Compound & Space group & Case & Functional & Remark & Result & measured \\
\hline
Li3 S4 Sb1 & Pmn21, No. 31 & - & evGW0 & - & theoretical E_g 4.51 eV & - \\
CaSiTeO6 & P312 & - & an estimate of Ce³⁺'s light (r2SCAN+U ΔSCF and a learned potential's force constants) & - & estimated Ce³⁺ Stokes shift 0.40 eV; estimated FWHM of each of the two Ce³⁺ emission bands at 300 K 288 meV & - \\
C4 Hf4 Zr1 (310) & I4/m, No. 87 & - & r²SCAN & - & surface formation energy 2.01 J/m² & - \\
Pb1 Sc1 Ti2 & Cmcm, No. 63 & - & PBEsol & - & net spin moment 0.00 μB/atom & - \\
Al1 P1 Se1 Zn1 (01-18) & R3m, No. 160 & - & band alignment in G0W0 (on r2SCAN's bands) & - & E_vac − E_VBM at the G0W0 level 6.82 eV; G0W0 electron affinity of the most stable surface 3.53 eV & - \\
Bi(N3)3 & P-1 & - & r2SCAN+rVV10 & - & energy of the next band above the CBM at the same k-point, relative to the CBM 0.65 eV; smallest separation ΔE_min to the next band for near-edge hole states 0.38 eV; minimum eigenvalue of the hole effective-mass tensor 0.74 m0; effective hole mass m_h* along the direction of largest mass 3.26 m0; depth of the highest opposite-spin valence state below the valence band maximum 0.00 eV; energy separation between the highest and second-highest valence bands at the VBM k-point 0.50 eV & - \\
Ge2 O7 Sr1 Zr1 & C2, No. 5 & - & the study of doping limits (r2SCAN, against HSE06's band edges) & - & n-type doping limit below the CBM 1.37 eV; p-type doping limit relative to the valence band maximum 1.73 eV & - \\
Ta2WSn & P42/mmc & (110) surface & r²SCAN & - & surface formation energy 2.30 J/m² & - \\
Au1 In1 Nd1 & P-62m, No. 189 & - & r²SCAN & - & crystallographic density D_x 10.38 g/cm3; ΔE vs. competing phases -64 meV atom⁻¹; DOS at the Fermi level 0.44 per eV per atom & - \\
Ca5 O12 V3 & Pnma, No. 62 & - & r2SCAN+U & - & atomic volume 14.1 A^3/atom & - \\
Ga1 Hg1 Sb1 Te1 & R3m, No. 160 & copper interstitial (Cu(i)) & a hydrogen-like model (on r2SCAN+rVV10's band mass) & a hydrogen-like estimate & donor ionization energy 0.00 eV; deepest defect level measured from the nearest band edge 0.00 eV & - \\
Fe10 O29 Sr10 & Pmmm, No. 47 & - & r²SCAN & - & crystallographic density D_x 5.56 g/cm3; ΔE vs. competing phases 6 meV atom⁻¹; atomisation energy per atom 5.30 eV/atom; DOS at the Fermi level 0.09 per eV per atom & - \\
Bi4 Ge1 Te7 & P-3m1, No. 164 & - & HSE06+D3 & - & theoretical lowest direct bandgap 0.73 eV; theoretical band gap with SOC 0.12 eV; crystallographic density D_x 8.00 g/cm3; ΔE vs. competing phases 4 meV atom⁻¹ & band gap 0.22 eV (0 K), band gap 0.21 eV (powder, temperature dependence of resistivity in the intrinsic region), density 7.61 g/cm³ (hexagonal) \\
Ca3 Ge3 Zn2 (041) & Cmcm, No. 63 & - & r²SCAN & - & work function φ 3.18 eV & - \\
SrB4S7 & Pmn21 & - & r²SCAN & - & shear elastic modulus 54 GPa; E 130 GPa & - \\
BaCrN2 & P4/nmm & - & r²SCAN & - & formation enthalpy -0.79 eV/atom & - \\
ordered Ba0.25Sr0.75O & Pm-3m, No. 221 & sodium-on-strontium substitution (Na(Sr)) & r2SCAN, against HSE06's band edges & - & acceptor ionization energy ΔE_A from the valence band edge 0.53 eV; deepest defect level measured from the nearest band edge 0.53 eV & - \\
Hf15 O32 W1 & P1, No. 1 & - & r²SCAN & the magnetic order is undecided & maximum local magnetic moment 0.89 μB; saturation magnetization 0.04 T; energetic preference for ferromagnetism over the lowest-lying alternative ordering 0.0 meV per magnetic atom & - \\
ZrNiGe & Pnma & - & r²SCAN & - & formation enthalpy -0.83 eV/atom & - \\
C2 Ge1 Hf4 & Cmcm, No. 63 & - & r²SCAN & - & theoretical E_g 0.00 eV & - \\
Er2 Se2 Te1 & Immm, No. 71 & - & r2SCAN+rVV10 & 4f levels left out & theoretical E_g 1.68 eV & - \\
Al1 Ru48 W15 & Fmm2, No. 42 & dilute solid solution of aluminum & r²SCAN & with the Al on Ru & solution energy E_sol of the solute -0.95 eV; dopant solution energy at the solubility limit 0.74 eV; volume change per dopant atom 0.9 Å³; E_b (solute–vacancy) 0.18 eV & - \\
Al15 Ca4 & R-3m, No. 166 & - & r²SCAN & - & crystallographic density D_x 2.50 g/cm3; ΔE vs. competing phases 107 meV atom⁻¹; atomisation energy per atom 3.40 eV/atom; DOS at the Fermi level 0.45 per eV per atom & - \\
F11 Li4 Mn3 O1 & P1, No. 1 & - & r2SCAN+U & - & theoretical E_g 1.25 eV & - \\